Calculated properties

## herzenbergite (SnS), Br dopant on a S site, substituted fraction x = 1/16
PBEsol results
remark: doubtful: it relaxed to a cell whose proportions differ from the given one's by over 8%
calculated largest spacing between adjacent energy levels near the Fermi level: 0.201 eV
calculated E$_{gap}$ (HOMO-LUMO): 0.000 eV
experiment: undoped SnS (alpha-SnS, orthorhombic Pnma): band gap = 1.05 eV

## RhF$_3$ [Fd$\bar{3}$m], O dopant on a F site, substituted fraction x = 1/24
RS-DDH results
calculated largest spacing between adjacent energy levels near the Fermi level: 3.514 eV
calculated E$_{gap}$ (HOMO-LUMO): 3.514 eV
total spin magnetic moment of the cell: 1 μB
max. atomic spin moment m$_s$: 0.573 μB

## NaH3O2 [Pbca]
LC-ωPBE results
calculated largest spacing between adjacent energy levels near the Fermi level: 11.76 eV
calculated E$_{gap}$ (HOMO-LUMO): 11.76 eV

## K$_2$RuO$_2$F$_4$ [C2/m], Cl dopant on an O site, substituted fraction x = 1/8
HSE06 results
calculated largest spacing between adjacent energy levels near the Fermi level: 2.891 eV
calculated E$_{gap}$ (HOMO-LUMO): 2.891 eV
total spin magnetic moment of the cell: 3 μB

## Ge3Sn2SiN8 [Pm]
B3LYP results
calculated largest spacing between adjacent energy levels near the Fermi level: 3.237 eV
calculated E$_{gap}$ (HOMO-LUMO): 3.237 eV

## InGa$_6$P$_7$ [P1], neutral Ga-site vacancy (site 2 of 3), cell size N$_{atoms}$ = 28
r2SCAN+D4 results
remark: doubtful: the moment doesn't fit the electron count, so bands are partly filled on this k-mesh
calculated largest spacing between adjacent energy levels near the Fermi level: 1.286 eV
calculated E$_{gap}$ (HOMO-LUMO): 0.000 eV

## Ti$_5$Pt$_5$Ge$_3$Si$_2$ [Cm], P dopant on a Si site (site 2 of 2), substituted fraction x = 1/6
HSE06 results
calculated largest spacing between adjacent energy levels near the Fermi level: 1.438 eV
calculated E$_{gap}$ (HOMO-LUMO): 0.000 eV

## hexagonal BN, Ga dopant on a B site, with 12.5% gallium
LDA results
calculated largest spacing between adjacent energy levels near the Fermi level: 2.174 eV
calculated E$_{gap}$ (HOMO-LUMO): 2.174 eV
experiment: undoped BN (hexagonal, P63/mmc): band gap = 6.4 eV (approximate)

## TaOCl$_2$Br [C2/m], Te dopant on a Cl site (2-fold site), substituted fraction x = 1/12
HSE06+D3(BJ) results
calculated largest spacing between adjacent energy levels near the Fermi level: 1.983 eV
calculated E$_{gap}$ (HOMO-LUMO): 1.983 eV
total spin magnetic moment of the cell: 1 μB
max. atomic spin moment m$_s$: 0.607 μB

## Mg3Cd3Zn2Se8 [P-4]
HSE06 results
calculated largest spacing between adjacent energy levels near the Fermi level: 2.436 eV
calculated E$_{gap}$ (HOMO-LUMO): 2.436 eV

## ScBi$_2$SbSe$_6$, Cl dopant on a Se site (site 2 of 6) in a sheet, substituted fraction x = 1/24
HSE06 results
calculated largest spacing between adjacent energy levels near the Fermi level: 1.292 eV
calculated E$_{gap}$ (HOMO-LUMO): 0.000 eV

## KBrF$_6$ [R$\bar{3}$m], Na dopant on a K site, substituted fraction x = 1/8
HSE06 results
calculated largest spacing between adjacent energy levels near the Fermi level: 5.207 eV
calculated E$_{gap}$ (HOMO-LUMO): 5.207 eV